Calculations on Pb2CGe (No. 160) with PBEsol yield a heat of formation of 1.0 eV per atom.
Calculations on MgYRhCu (F-43m) with LAK yield a heat of formation of -0.4 eV per atom.
Calculations on HfAuAl (F-43m) with LDA yield a computed electronic band gap of 0.7 eV.
With PBEsol+SOC, we obtain for HfRh2Cu (No. 123) a D(E) averaged from about 0.2 eV below to about 0.2 eV above E_F of 0.889 states/eV per atom and a Fermi-surface average of v_F of 2.821 10⁵ m/s.
With r2SCAN, we obtain for TaVCu6Zn4 (No. 139) (at a pressure of 10 GPa) a D(E) averaged from about 0.4 eV below to about 0.4 eV above E_F of 0.454 states/eV per atom.
Calculations on Ga2AlB2P5 (No. 8) with r2SCAN (remark: without LO-TO splitting) yield a highest-frequency Γ mode without LO–TO splitting of 686 1/cm.
Calculations on Ba2Ta2Se2OF2 (No. 139) with r2SCAN yield a D(E) averaged from about 0.2 eV below to about 0.2 eV above E_F of 0.344 states/eV per atom.
With rev-vdW-DF2, we obtain for delafossite LaCuO2 (R-3m) (-2.4% biaxial strain in the (0001) plane) an average volume per atom of 18 Å3/atom. Experiment gives unstrained LaCuO2 (R-3m) a volume of 18.10 Å³/atom (diffraction).